Simulation summary

Task: estimate the HSE result for CaAuAgGe2 [I-4m2].
Answer: calculated band gap 0.00 eV

Q: What does HSE give for TiV2Ru [F-43m]?
A: The calculated band gap is 0.00 eV.

Q: What does HSE give for WNbSiGe [Pmm2]?
A: The calculated band gap is 0.00 eV.

Q: What does HSE give for In4NP3 [R3m] (under biaxial strain of +3% in the (0001) plane, other dimensions fixed)?
A: The calculated band gap is 0.00 eV.

Task: estimate the HSEsol+SOC result for SrMgAu2Ga2 [P-3m1].
Answer: calculated band gap 0.00 eV

Task: estimate the GGA-PBEsol result for BaCdCu2Zn [I-4m2] (remark: doubtful: it relaxed to a cell whose proportions differ from the given one's by over 8%).
Answer: calculated band gap 0.00 eV

Q: What does HSE give for TiNb2AlC2 [P6_3/mmc]?
A: The calculated band gap is 0.00 eV.

Task: estimate the AM05 result for ordered SrZr0.5Ti0.5O3 [C2/m] (ε_biax = +0.8% in the (001) plane).
Answer: calculated band gap 2.62 eV

When AgAlO2 (Pna21) is measured, the band gap is 2.95 eV (powder).
Task: estimate the HSE result for silver aluminium oxide (AgAlO2) [I-42d].
Answer: calculated band gap 2.33 eV

Task: estimate the PBE0 result for BSi2As [I-42d] (-1.5% biaxial strain in the (001) plane).
Answer: calculated band gap 1.19 eV

Q: What does HSE give for ordered Mg0.5Hg0.5S0.25Se0.25Te0.5 [Cmm2] (lattice parameters set to Cd2Hg2SSeTe2 values)?
A: The calculated band gap is 1.13 eV.

Task: estimate the BEEF-vdW result for Pb2Sn2HgSe5 [Cm] (lattice parameters set to Pb2Sn2HgS5 values).
Answer: calculated band gap 0.33 eV